Calculated properties

| Crystal | Symmetry | Method | Result | measured |
|---|---|---|---|---|
| trigonal ZnHgCdS3 | P3m1 | PET-MAD-S 1.6 (machine-learned potential) | shear modulus (Hill average) 18.04 GPa; Young's modulus (Hill average) 49.24 GPa; elastic constant C11 85.79 GPa; elastic constant C12 47.18 GPa; elastic constant C13 43.64 GPa; elastic constant C33 109.7 GPa | - |
| MgO | Fm-3m | PW91 | shear modulus (Hill average) 119.2 GPa; Young's modulus (Hill average) 283.4 GPa; elastic constant C11 273.3 GPa; elastic constant C12 91.11 GPa; elastic constant C44 142.7 GPa; Poisson's ratio (Hill average) 0.189 | shear modulus 131 GPa (periclase, 298 K, isotropic aggregate (VRH)), Young's modulus 310 GPa (NaCl type, polycrystal), C11 296 GPa (single crystal, 298 K), C12 94 GPa (rocksalt, extrapolated to athermal (static) limit), C44 156 GPa (cubic, single crystal, 298 K), Poisson's ratio 0.175 |
| tetragonal CdMgTe2 | I-42d | DFT (LDA) | shear modulus (Hill average) 13.16 GPa; Young's modulus (Hill average) 35.84 GPa; elastic constant C11 53.72 GPa; elastic constant C12 37.55 GPa; elastic constant C13 37.86 GPa; elastic constant C33 54.37 GPa | - |
| antifluorite Mg2Ge | Fm-3m | WC | shear modulus (Hill average) 45.78 GPa; Young's modulus (Hill average) 107.6 GPa; elastic constant C11 118.7 GPa; elastic constant C12 23.41 GPa; elastic constant C44 44.57 GPa; Poisson's ratio (Hill average) 0.175 | shear modulus 46.9 GPa (single crystal, isotropic average of measured single-crystal elastic constants), C11 118 GPa (single crystal, 298 K, adiabatic), C12 23 GPa (sound velocities), C44 47 GPa (single crystal, 298 K, adiabatic) |
| monoclinic WHfO4 | P21 | PET-MAD-S 1.6 (machine-learned potential) | shear modulus (Hill average) 87.28 GPa; Young's modulus (Hill average) 228.8 GPa; Poisson's ratio (Hill average) 0.311; longitudinal speed of sound in a polycrystal 5.413 km/s; transverse speed of sound in a polycrystal 2.835 km/s; elastic Debye temperature 426.3 K | - |
| La3FeO6 | R3 | PET-OMat-S (machine-learned potential) | shear modulus (Hill average) 41.15 GPa; Young's modulus (Hill average) 109.7 GPa; elastic constant C11 212.0 GPa; elastic constant C12 123.8 GPa; elastic constant C13 70.41 GPa; elastic constant C33 114.9 GPa | - |
| InAlO3 | R3m | DFT-PBE | shear modulus (Hill average) 85.75 GPa; Young's modulus (Hill average) 222.3 GPa; elastic constant C11 285.2 GPa; elastic constant C12 141.3 GPa; elastic constant C13 120.8 GPa; elastic constant C33 301.4 GPa | - |
| rhombohedral GaAlSc2O6 | R3 | MACE-MPA-0 (machine-learned potential) | shear modulus (Hill average) 87.39 GPa; Young's modulus (Hill average) 224.7 GPa; elastic constant C11 336.1 GPa; elastic constant C12 156.0 GPa; elastic constant C13 97.02 GPa; elastic constant C33 240.9 GPa | - |
| rhombohedral AlScY2O6 | R3 | MACE-MPA-0 (machine-learned potential) | shear modulus (Hill average) 72.31 GPa; Young's modulus (Hill average) 189.0 GPa; highest zone-centre vibration of the computed cell 620.6 cm⁻¹; energy of mixing from YAlO3 and YScO3 in the R-3 structure 14.83 meV/atom; Poisson's ratio (Hill average) 0.307; longitudinal speed of sound in a polycrystal 7.492 km/s | - |
| tetragonal Al2CoRh | P4/mmm | PET-OMat-S (machine-learned potential) | shear modulus (Hill average) 97.57 GPa; Young's modulus (Hill average) 248.0 GPa; elastic constant C11 270.8 GPa; elastic constant C12 140.0 GPa; elastic constant C13 126.9 GPa; elastic constant C33 293.7 GPa | - |
| trigonal NbTa2C3 | P-3m1 | PET-MAD-S 1.6 (machine-learned potential) | shear modulus (Hill average) 132.9 GPa; Young's modulus (Hill average) 336.4 GPa; elastic constant C11 410.4 GPa; elastic constant C12 127.5 GPa; elastic constant C13 182.9 GPa; elastic constant C33 349.3 GPa | - |
| TaNbS8 | P422 | SevenNet-l3i5 (machine-learned potential) | shear modulus (Hill average) 29.15 GPa; Young's modulus (Hill average) 74.28 GPa; highest zone-centre vibration of the computed cell 300.4 cm⁻¹; Poisson's ratio (Hill average) 0.274; longitudinal speed of sound in a polycrystal 4.519 km/s; transverse speed of sound in a polycrystal 2.520 km/s | - |
| PdNi7Ge4Si4 | Pm | PET-OMat-S (machine-learned potential) | shear modulus (Hill average) 54.32 GPa; Young's modulus (Hill average) 144.8 GPa | - |
| orthorhombic Sn3HfSi2Ge2O16 | Pmm2 | MACE-MPA-0 (machine-learned potential) | shear modulus (Hill average) 113.2 GPa; Young's modulus (Hill average) 287.7 GPa; highest zone-centre vibration of the computed cell 799.7 cm⁻¹; energy of mixing from Sn2SiGeO8 and Hf2SiGeO8 in the Immm structure 1.887 meV/atom | - |
| trigonal NbSi3C4 | P3m1 | MACE-MPA-0 (machine-learned potential) | shear modulus (Hill average) 92.58 GPa; Young's modulus (Hill average) 235.3 GPa; elastic constant C11 321.5 GPa; elastic constant C12 110.7 GPa; elastic constant C13 88.51 GPa; elastic constant C33 321.6 GPa | - |
| Si3Sn2Ge | Cm | GFN1-xTB (tight binding) | shear modulus (Hill average) 29.58 GPa; Young's modulus (Hill average) 78.28 GPa; highest zone-centre vibration of the computed cell 476.6 cm⁻¹; energy of mixing from SiGe and SiSn in the Cm structure -93.83 meV/atom; Poisson's ratio (Hill average) 0.323; Vickers hardness (empirical estimate) 4.467 GPa | - |
| ScIn3N4 | Pm-3m | DFT (LDA) | shear modulus (Hill average) 110.8 GPa; Young's modulus (Hill average) 278.1 GPa; energy of mixing from ScN and InN in the Fm-3m structure 66.25 meV/atom; Poisson's ratio (Hill average) 0.256; longitudinal speed of sound in a polycrystal 6.658 km/s; transverse speed of sound in a polycrystal 3.815 km/s | - |
| MnCo2ZnF8 | Pm | SevenNet-0 (machine-learned potential) | shear modulus (Hill average) 25.87 GPa; Young's modulus (Hill average) 70.37 GPa; highest zone-centre vibration of the computed cell 446.4 cm⁻¹; energy of mixing from Co3ZnF8 and Mn3ZnF8 in the P2/m structure -0.086 meV/atom; Poisson's ratio (Hill average) 0.360; longitudinal speed of sound in a polycrystal 5.257 km/s | - |
| monoclinic CrMoO5S | Pm | PET-OMat-S+D3(BJ) (machine-learned potential) | shear modulus (Hill average) 10.13 GPa; Young's modulus (Hill average) 25.86 GPa; Poisson's ratio (Hill average) 0.277 | - |
| tetragonal MoO3 | P4/nmm | CHGNet 0.3.0 (machine-learned potential) | shear modulus (Hill average) 48.32 GPa; Young's modulus (Hill average) 124.0 GPa; elastic constant C11 216.1 GPa; elastic constant C12 123.2 GPa; elastic constant C13 59.69 GPa; elastic constant C33 83.94 GPa | - |
| tetragonal PtS | - | DFT-PBEsol | shear modulus (Hill average) 33.84 GPa; Young's modulus (Hill average) 94.38 GPa; elastic constant C11 211.3 GPa; elastic constant C12 66.18 GPa; elastic constant C13 139.7 GPa; elastic constant C33 326.8 GPa | - |
| hexagonal Sn3Ge3P8 | P-6 | MACE-MPA-0 (machine-learned potential) | shear modulus (Hill average) 12.68 GPa; Young's modulus (Hill average) 33.07 GPa; elastic constant C11 48.91 GPa; elastic constant C12 15.96 GPa; elastic constant C13 12.47 GPa; elastic constant C33 77.71 GPa | - |
| monoclinic ScBr2Cl | Pm | DFT-PBEsol | shear modulus (Hill average) 6.63 GPa; Young's modulus (Hill average) 16.11 GPa; highest zone-centre vibration of the computed cell 333.3 cm⁻¹; Poisson's ratio (Hill average) 0.215; longitudinal speed of sound in a polycrystal 2.386 km/s; transverse speed of sound in a polycrystal 1.439 km/s | - |
| orthorhombic NiCo2Fe2 | Imm2 | EAM (force field) | shear modulus (Hill average) 46.40 GPa; Young's modulus (Hill average) 126.2 GPa; highest zone-centre vibration of the computed cell 288.4 cm⁻¹; Poisson's ratio (Hill average) 0.360; longitudinal speed of sound in a polycrystal 4.996 km/s; transverse speed of sound in a polycrystal 2.338 km/s | - |
| 2H-GaP | - | MACE-MPA-0 (machine-learned potential) | shear modulus (Hill average) 42.13 GPa; Young's modulus (Hill average) 107.7 GPa; elastic constant C11 134.2 GPa; elastic constant C12 55.74 GPa; elastic constant C13 41.74 GPa; elastic constant C33 186.4 GPa | GaP (F-43m): shear modulus 56.5 GPa, Young's modulus 140 GPa |
| monoclinic TiWHf2C4 | C2/m | MACE-MPA-0 (machine-learned potential) | shear modulus (Hill average) 205.8 GPa; Young's modulus (Hill average) 505.6 GPa | - |
| tetragonal Mo2WTa2 | I4mm | EAM (force field) | shear modulus (Hill average) 100.2 GPa; Young's modulus (Hill average) 262.8 GPa; elastic constant C11 347.8 GPa; elastic constant C12 174.8 GPa; elastic constant C13 174.1 GPa; elastic constant C33 356.5 GPa | - |
| monoclinic Li4SiGeO6 | Cm | rigid-ion Morse (force field) | shear modulus (Hill average) 34.69 GPa; Young's modulus (Hill average) 89.55 GPa; highest zone-centre vibration of the computed cell 930.2 cm⁻¹; energy of mixing from Li2GeO3 and Li2SiO3 in the Cmc21 structure 3.099 meV/atom; Poisson's ratio (Hill average) 0.291; longitudinal speed of sound in a polycrystal 6.313 km/s | - |
| monoclinic Nb3V2TaC6 | C2/m | PET-OMAD-S (machine-learned potential) | shear modulus (Hill average) 156.2 GPa; Young's modulus (Hill average) 394.6 GPa; highest zone-centre vibration of the computed cell 733.7 cm⁻¹; energy of mixing from TaNbC2 and VNbC2 in the C2/m structure 9.192 meV/atom; Poisson's ratio (Hill average) 0.263; longitudinal speed of sound in a polycrystal 7.563 km/s | - |
| hexagonal Pd6HfTh | P63/mmc | MACE-MPA-0 (machine-learned potential) | shear modulus (Hill average) 61.97 GPa; Young's modulus (Hill average) 165.2 GPa; elastic constant C11 264.9 GPa; elastic constant C12 128.8 GPa; elastic constant C13 115.6 GPa; elastic constant C33 239.8 GPa | - |
| cubic BP | - | SevenNet-l3i5 (machine-learned potential) | shear modulus (Hill average) 54.54 GPa; Young's modulus (Hill average) 144.6 GPa; elastic constant C11 189.6 GPa; elastic constant C12 112.1 GPa; elastic constant C44 68.56 GPa; Poisson's ratio (Hill average) 0.325 | shear modulus 136 GPa, Young's modulus 324 GPa, C11 315 GPa (cubic, single crystal, 298 K), C12 100 GPa (293 K), C44 160 GPa (zincblende, 298 K, Brillouin scattering), Poisson's ratio 0.19 |
| trigonal AlGa4In3Se8 | P3m1 | PET-OMat-S+D3(BJ) (machine-learned potential) | shear modulus (Hill average) 17.40 GPa; Young's modulus (Hill average) 43.82 GPa; elastic constant C11 81.16 GPa; elastic constant C12 26.41 GPa; elastic constant C13 10.51 GPa; elastic constant C33 39.19 GPa | - |